magnesiocoulsonite (MgV2O4), +1.6% strain applied along the [001] axis by GGA-PBEsol (remark: not the ground state; without LO-TO splitting) -> highest zone-center phonon 670 cm-1
tetragonal MgGeAs2 (I-42d), P = 4.5 GPa by r²SCAN (remark: without LO-TO splitting) -> highest zone-center phonon 322 cm-1
monoclinic MgGa4O7 (C2/c) by MACE-MPA-0+D3(BJ) (machine-learned potential) (remark: without LO-TO splitting) -> highest zone-center phonon 740 cm-1
orthorhombic Sr2CuO3 (Immm), (010) plane strained biaxially by +2% by r²SCAN (remark: without LO-TO splitting) -> highest zone-center phonon 559 cm-1
Al3TaO7 (C2221) by GGA-PBEsol (remark: without LO-TO splitting) -> highest zone-center phonon 979 cm-1
rock-salt ZrC (Fm-3m), +2% strain applied along the [111] axis by r²SCAN (remark: without LO-TO splitting) -> highest zone-center phonon 406 cm-1 [measured: unstrained ZrC (Fm-3m): zone-centre TO phonon 13 THz, or 434 cm⁻¹ (zone-centre optical mode, TO and LO not distinguished)]
black P, -0.75% strain applied along the [100] axis by HSE06+D3(BJ) (remark: without LO-TO splitting) -> highest zone-center phonon 499 cm-1 [measured: unstrained P (orthorhombic A17 black phosphorus, Cmce): highest zone-centre phonon 467 cm⁻¹ (Raman)]
NaMgSb (F-43m) by DFT-LDA (remark: without LO-TO splitting) -> highest zone-center phonon 210 cm-1